HSE06 gives GeCu2O4 in C2/c (-1.5% biaxial strain in the (110) plane, other dimensions held) a magnetic moment of 0.00 μB per atom.
PBEsol predicts that FeMnF6 in R-3, rhombohedral (constrained to the MnNiF6 lattice) has a magnetic moment of 0.88 μB per atom.
PBEsol predicts that V2MnCaK2O8 in P-3m1, trigonal has a magnetic moment of 0.36 μB per atom.
rev-vdW-DF2+SOC gives AmOBr in P4/nmm, tetragonal a magnetic moment of 1.88 μB per atom.
rev-vdW-DF2 gives Mg2MnBr6 in R-3 a magnetic moment of 0.56 μB per atom.
PBEsol predicts that GaCoRuTa in F-43m, cubic has a magnetic moment of 0.24 μB per atom.
optB86b-vdW predicts that Mn4CoPtNi4 in P4/m (remark: not the ground state) has a magnetic moment of 1.56 μB per atom.
r²SCAN predicts that Zn3CoLa in Pm-3m, cubic has a magnetic moment of 0.21 μB per atom.
B3PW91 gives MnC2N2S2 in C2/m, monoclinic (magnetic ordering: 120° spiral) a magnetic moment of 0.00 μB per atom.
PBEsol predicts that NiCo3Ru in Imm2, orthorhombic has a magnetic moment of 0.00 μB per atom.
HSE06 predicts that rock-salt CoO (+1.6% (110) biaxial strain) (remark: not the ground state) has a magnetic moment of 1.50 μB per atom.
rVV10 predicts that FeI3 in C2/m, monoclinic has a magnetic moment of 0.25 μB per atom.
PBEsol gives Fe5ZrSc4 in P4/mmm, tetragonal a magnetic moment of 0.22 μB per atom.
r²SCAN gives PtNi5Co4 in Amm2, orthorhombic (+3.6% [100]/[001] shear strain) a magnetic moment of 1.15 μB per atom.
PBEsol+SOC predicts that CoLaO3 in Imma, orthorhombic has a magnetic moment of 0.21 μB per atom. Experiment gives CoLaO3 (phase not stated) a saturation moment per atom of 0.12 μB (10 K, tensile-strained epitaxial film on LSAT(110), magnetization curve).
PBE+U predicts that Ni3CaSr2O6 in Fmmm, orthorhombic has a magnetic moment of 0.00 μB per atom.
vdW-DF2 predicts that Au5Cr3 in Cmmm, orthorhombic (+3% (001) biaxial strain) (remark: not the ground state) has a magnetic moment of 1.50 μB per atom.
LDA predicts that PtMn5 in Cmmm, orthorhombic has a magnetic moment of 0.00 μB per atom.
r²SCAN gives InCu4Mn in F-43m, cubic (FM configuration) a magnetic moment of 0.69 μB per atom.
r²SCAN gives Pb3Cd2ZnV in C2/m, monoclinic (remark: not the ground state) a magnetic moment of 0.41 μB per atom.
HSE06 predicts that FeIn2 in Fddd (on the lattice of OsIn2) has a magnetic moment of 0.91 μB per atom.
r²SCAN gives U4Te3O4 in I4/mmm a magnetic moment of 0.91 μB per atom.
SOGGA11 predicts that Mo6US8 in R-3, rhombohedral has a magnetic moment of 0.13 μB per atom.
r²SCAN gives CuPdPtRu in F-43m, cubic (constrained to the FePtPdCu lattice) a magnetic moment of 0.71 μB per atom.
vdW-DF2 predicts that HfTa2TiO8 in P2/m has a magnetic moment of 0.11 μB per atom.
HSE06 predicts that Ni2Pt2Co3Mn in P-4m2, tetragonal has a magnetic moment of 1.54 μB per atom.
BLYP predicts that Fe2S3 in P2_1/m, monoclinic (remark: doubtful: the result may owe much to the strain of another method's geometry) has a magnetic moment of 0.08 μB per atom.
BEEF-vdW predicts that PtMnSi2 in P2_1, monoclinic (FM ordering) has a magnetic moment of 0.27 μB per atom.
MS-PBEl predicts that PtSn2VSe8 in P3m1, trigonal has a magnetic moment of 0.11 μB per atom.
BLYP predicts that L21 SnCo2Mn ((111) plane strained biaxially by +1.5%, remaining dimensions unchanged) has a magnetic moment of 1.25 μB per atom. Experiment gives unstrained SnCo2Mn (Fm-3m) a saturation moment per atom of 1.258 μB (5 K, SQUID magnetometry).
PBEsol predicts that Pt2Ag6Mn in Immm, orthorhombic (↑↓↑↓ spin stacking of (001) planes) has a magnetic moment of 0.00 μB per atom.
mBEEF gives V2ErTl3O8 in P-3m1, trigonal a magnetic moment of 0.21 μB per atom.